Computed values

- hexagonal Ca2 I1 Zn2 (P6₃/mmc): r2SCAN bulk resistivity at room temperature 33 uOhm cm
- Zr6CuBi2 (P-62m): PBEsol bulk resistivity at room temperature 66 uOhm cm
- tetragonal Ba1 Mg2 Si2 (I4/mmm): r2SCAN bulk resistivity at room temperature 65 uOhm cm
- tetragonal Al2 Ga1 Sc1 (P4/mmm): PBEsol bulk resistivity at room temperature 8 uOhm cm
- Li2BeSi (P63/mmc): PBEsol bulk resistivity at room temperature 19 uOhm cm
- Nb2AlC MAX phase (P63/mmc): r2SCAN bulk resistivity at room temperature 16 uOhm cm; vs measured: resistivity = 39 μΩ cm (295 K)
- Heusler LuPd2Pb (Fm-3m): r2SCAN bulk resistivity at room temperature 46 uOhm cm
- tetragonal Ca1 P2 Ru2 (I4/mmm): PBEsol bulk resistivity at room temperature 16 uOhm cm
- tetragonal As2 Cs1 Ir1 Ru1 (I4̄m2): r2SCAN bulk resistivity at room temperature 26 uOhm cm
- C16 Zr2Ni (I4/mcm): r2SCAN bulk resistivity at room temperature 88 uOhm cm
- hexagonal Cu1 Lu1 Si1 (P6̄m2): r2SCAN bulk resistivity at room temperature 30 uOhm cm
- tetragonal H4 Ir1 Ra2 (I4/mmm): r2SCAN bulk resistivity at room temperature 16 uOhm cm